Calculated properties

Task: estimate the PET-OMat-S (machine-learned potential) result for tetragonal Fe-Pt-Ni compound Fe6PtNi (No. 123) (remark: doubtful: it relaxed to a cell whose proportions differ from the given one's by over 8%).
Answer: formation energy per atom 0.0 eV atom⁻¹

Q: What does SevenNet-l3i5 (machine-learned potential) give for MoN (P63mc)?
A: The minimum optical phonon frequency ω_min at the Γ point (imaginary modes negative) is 47.56 cm^-1.

Q: What does LAK give for monoclinic cesium dihydrogen phosphate (No. 11) (+2.25% shear strain between [001] and [010]) (remark: doubtful)?
A: The orientationally averaged effective hole mass (harmonic average) is 5.501 mₑ.

Q: What does PBE give for triclinic VRuP6 (vanadium ruthenium phosphide) (No. 2)?
A: The maximum atom-resolved spin moment is 1.250 μ_B.

Task: estimate the PET-MAD-S 1.6 (machine-learned potential) result for hexagonal Rh5B4 (rhodium boride) (No. 194).
Answer: atomic volume 11 Å3/atom
In the lab, Rh5B4 (P63/mmc) shows a volume of 10.72 Å³/atom (diffraction).

Task: estimate the PBE result for half-Heusler zirconium nickel tin.
Answer: calculated direct gap Eg,dir 0.950 eV
As measured, it has a smallest direct gap of 1.0 eV (half-Heusler, single crystal, optical reflectivity with Kramers-Kronig analysis).

Q: What does PET-OMat-S (machine-learned potential) give for orthorhombic YSc2N3 (yttrium scandium nitride) (No. 63) (-2.25% uniaxial strain along [010], other dimensions held)?
A: The minimum optical phonon frequency ω_min at the Γ point (imaginary modes negative) is 114.0 cm^-1.

Task: estimate the PBEsol result for NiAs2 (Fm-3m) (remark: without LO-TO splitting).
Answer: ω_max(Γ) 176 cm^-1

Task: estimate the PBE result for a 2D slab of ZrSe2 (zirconium diselenide) (+6% uniaxial strain in its plane, at right angles to a shortest lattice vector, other dimensions held).
Answer: calculated direct gap Eg,dir 0.799 eV

Task: estimate the PBEsol result for monoclinic Cu-Zr compound CuZr (No. 8) (-3% biaxial strain in the (010) plane).
Answer: lattice parameter a 6.242 Å, unit-cell edge length b 8.410 Å, c-axis length 5.142 Å, volumetric mass density 7.859 g/cc, average nearest-neighbor distance 2.614 Å and minimum distance from Zr to its nearest neighbors 2.627 Å
Measurements on unstrained CuZr (amorphous) find a density of 7.3 g/cm³ (metallic glass).

Task: estimate the PBE result for orthorhombic TeMoO6 (No. 65).
Answer: atomic volume 15 Å3/atom

Task: estimate the r2SCAN result for orthorhombic HfZr2SnO8 (hafnium zirconium tin oxide) (No. 21) (remark: doubtful).
Answer: orientationally averaged effective hole mass (harmonic average) 3.165 mₑ

Task: estimate the PBEsol result for cubic Mg-Lu-Al compound MgLu2Al (No. 225).
Answer: calculated band gap 0.0 eV

Task: estimate the PBE+U result for a sheet of CrOBr (+3% biaxial strain in its plane).
Answer: electron effective mass m* 1.00 mₑ

Task: estimate the PBEsol result for orthorhombic Ni-Cu-Sn compound Ni3Cu3Sn2 (No. 25) (-0.5% uniaxial strain along [001]).
Answer: D(E) averaged from about 0.2 eV below to about 0.2 eV above EF 0.502 states/eV per atom, strain energy per atom 0.123 meV atom⁻¹ and uniaxial stress (tension positive) -0.585 GPa

Task: estimate the PBEsol result for orthorhombic Co3NiSi8 (cobalt nickel silicide) (No. 65).
Answer: D(E) averaged from about 0.4 eV below to about 0.4 eV above EF 0.258 states/eV per atom